Computed values

monoclinic C₄H₉Sb₇ [P2₁/m] by r2SCAN+D3(BJ) (remark: doubtful: the cells may differ in a second way, such as a distortion that only some of them made, so their differences needn't come from the stated change) → V/N 18.3 Å^3/atom
monoclinic SeTe₅Y₄ [C2/m] by GGA-PBEsol → V/N 32.1 Å^3/atom
trigonal Ca₂CdO₃ [P3̄m1] by r²SCAN → V/N 13.6 Å^3/atom
Ta2WSiC4 [P3m1] by PET-OMAD-S (machine-learned potential) → V/N 12.7 Å^3/atom
monoclinic C₁₀H₈I₂N₂Pt [C2/c] by r2SCAN+D3(BJ)-ATM → V/N 12.9 Å^3/atom [experimental value: volume = 13.24 Å³/atom (295 K, diffraction)]
trigonal Nb₃Ni₈Ta [P3m1], ε_biax = +0.5% in the (101̄0) plane by r²SCAN → V/N 12.7 Å^3/atom
tetragonal EuO₆SrTi₂ [I4̄2m], at 6 GPa by mBEEF → V/N 11.6 Å^3/atom
orthorhombic GeMg₂SiSr₂ [Ima2] by PET-OMAD-S (machine-learned potential) → V/N 25.3 Å^3/atom
hexagonal MoSe₂ [P6̄m2], at 0.5 GPa by rev-vdW-DF2 → V/N 22.1 Å^3/atom
TaB [Cmcm], +1% biaxial strain in the (001) plane by r²SCAN → V/N 11.4 Å^3/atom [experimental value: unstrained TaB (Cmcm): volume = 11.21 Å³/atom (diffraction)]
tetragonal AsBiGa₂ [I4̄2d], at 3 GPa by optPBE-vdW → V/N 26.9 Å^3/atom
hexagonal Au₅Zn [P6̄2m] by DFT-LDA → V/N 16.3 Å^3/atom
tetragonal O [I4/mmm] by r2SCAN+D4 → V/N 10.3 Å^3/atom
tetragonal NNbO₂Sr [P4/mmm] by r²SCAN → V/N 13.2 Å^3/atom
Nb4W2CoNi [R-3m] by DFT-LDA → V/N 15.0 Å^3/atom
rhombohedral HgV [R3̄m] by MACE-MPA-0 (machine-learned potential) (remark: not the ground state) → V/N 17.7 Å^3/atom